At the PBEsol level, tetragonal Cu2SiO4 in I41/amd (+1.5% uniaxial strain along [001], other dimensions held) (remark: doubtful) shows a DOS near EF (about ±0.4 eV) of 0.277 states/eV per atom and a longitudinal stress in uniaxial tension (+) or compression (−) of 0.478 GPa.
According to PBE+D4, rock-salt NaH (-2.25% biaxial strain in the (001) plane) has a strain energy of 2.656 meV/atom and an average in-plane stress (tensile positive) of -1.361 GPa.
According to PBE, tetragonal Pb2NbTiO6 in P4/mmm (+1% uniaxial strain along [110]) has an atomic volume of 13.1 Å³ per atom.
According to TPSS, SiC in Pmm2 (+2.4% biaxial strain in the (010) plane) has a DOS near EF (about ±0.2 eV) of 0.145 states/eV per atom.
According to PBE+U, CsFeTa2O7 in Pmc21 has a magnetic moment of 0.00 Bohr magnetons per atom.
According to rev-vdW-DF2, VMoO5 in P4/n (-1.2% biaxial strain in the (001) plane) has a magnetic moment of 0.11 Bohr magnetons per atom.
When unstrained BaZrO3 (cubic perovskite, Pm-3m) is measured, the smallest direct gap is 4.89 eV (UV-visible transmittance). At the GW (G0W0@PBEsol) level, cubic BaZrO3 in Pm-3m (+2.25% uniaxial strain along [001], other dimensions held) shows a theoretical lowest direct band-gap energy E_dir of 4.900 eV.
Measurements on HInO2 (Pmn21) find an optical gap of 3.7 eV (at an unstated temperature, by diffuse reflectance, on a powder). At the HSE06@PBE level, orthorhombic HInO2 in Pmn21 shows a theoretical lowest direct band-gap energy E_dir of 3.479 eV.
At the PBE level, rhombohedral Na2HCl in R-3m shows an elastic stiffness constant C13 of 11.51 GPa, an elastic stiffness constant C33 of 42.32 GPa, an elastic stiffness constant C44 of 13.91 GPa, a Hill-averaged Poisson ratio of 0.261, a longitudinal wave speed cL in a polycrystal of 4.620 km/s and a S-wave velocity of the polycrystalline material of 2.626 km/s.
In the lab, unstrained SiO2 (C2221) shows a volume of 15.08 Å³/atom (diffraction). According to LDA, orthorhombic tridymite (SiO2) in C2221 (+2% uniaxial strain along [010]) has an atomic volume of 13.0 Å³ per atom.
According to PBE, tetragonal TaSiAs in P4/nmm has a DOS near EF (about ±0.2 eV) of 0.262 states/eV per atom.
At the LDA level, monoclinic Ag3PO4 in C2/c (-2% biaxial strain in the (010) plane) shows a harmonic average of the effective mass of holes over crystal directions of 1.559 m₀.
According to MACE-MPA-0 (machine-learned potential), monoclinic Ti3NiSi4 in Pm (+1% uniaxial strain along [010]) has an atomic volume of 14.0 Å³ per atom.
At the PBE level, monoclinic CoPt3GeSi3 in Pm shows an atomic volume of 14.7 Å³ per atom.
Measurements on Th3Ge2 (P4/mbm) find a volume of 26.51 Å³/atom (diffraction). According to r2SCAN+SOC, tetragonal Th3Ge2 in P4/mbm has an atomic volume of 26.6 Å³ per atom.
According to PBE, ScInAl4N6 in Cm (+3% biaxial strain in the (001) plane) has a me* of 0.29 m₀.
According to PBE, tetragonal KInSe2 in I-42d (+2% biaxial strain in the (001) plane) has a me* of 0.27 m₀.
According to MACE-MPA-0 (machine-learned potential), tetragonal Cd2HfSnO6 in P4/mmm has a lowest zone-centre optic mode frequency (negative when imaginary) of -174.2 cm⁻¹.
According to PBE, C54 TiSi2 (+1% biaxial strain in the (001) plane) has a d_max from Si to its first coordination shell of 2.830 Å and an out-of-plane strain normal to (001) of -0.244 %.
At the PBEsol level, an ultrathin sheet of NbAsBr (remark: doubtful) shows a work function of 4.06 eV.
According to PBEsol, tetragonal Cu2ZnO4 in I41/amd has a formation energy from the elements of -0.75 eV per atom.
At the LDA level, tetragonal Ti2Nb2Co5Ni in P4/mmm (remark: doubtful: it includes the strain energy of another functional's geometry) shows a formation energy from the elements of -0.17 eV per atom.
Experiment gives Ga0.5In0.5P (alloy, F-43m) at ambient pressure a band gap of 1.9 eV (298 K, direct, random alloy (disordered Ga/In)). At the GW (G0W0@PBEsol) level, InGaP2 in Cm (at 2 GPa) shows a theoretical lowest direct band-gap energy E_dir of 1.901 eV.
At the PBEsol level, cubic Fe3RhN in Pm-3m shows a ρ of 8.775 g/cm3, an average nearest-neighbor distance ⟨dNN⟩ of 2.044 Å, a cell parameter a of 3.776 Å and a ⟨d⟩ from the Rh site to its 12 NNs of 2.670 Å.
According to r2SCAN, L12 PdPt3 (+3.6% shear strain between [110] and [001]) has a theoretical band gap of 0.00 eV.
At the PBE level, trigonal WMo3Se3Te5 in P3m1 (remark: doubtful: it includes the strain energy of another functional's geometry) shows a formation energy from the elements of -0.35 eV per atom.
According to PBE+D3(BJ), monoclinic BiSbTe3 in P2/m (+3% uniaxial strain along [010]) (remark: doubtful: the gap is so narrow that the bands may be crossed or inverted) has a theoretical lowest direct band-gap energy E_dir of 0.034 eV.
According to r2SCAN, hexagonal HfN in P63/mmc (-0.5% biaxial strain in the (0001) plane) (remark: doubtful: it includes the strain energy of another functional's geometry) has a strain energy of 1.792 meV/atom.
According to LDA, trigonal Si3C2Ge in P3m1 (at 2 GPa) has a DOS near EF (about ±0.2 eV) of 0.235 states/eV per atom.
Experimentally, unstrained PbHfO3 (perovskite, Pbam) has a band gap of 3.4 eV (optical measurement). According to rSCAN, tetragonal PbHfO3 in P4mm (-0.8% uniaxial strain along [001]) has a theoretical band gap of 2.69 eV.
According to HSE06@PBE, mullite-type Bi2Al4O9 (-2.25% biaxial strain in the (001) plane) has a theoretical band gap of 3.84 eV.
According to GFN1-xTB (tight binding), InGaAl2P4 in R3m (+0.75% uniaxial strain along [0001]) has an atomic volume of 22.8 Å³ per atom.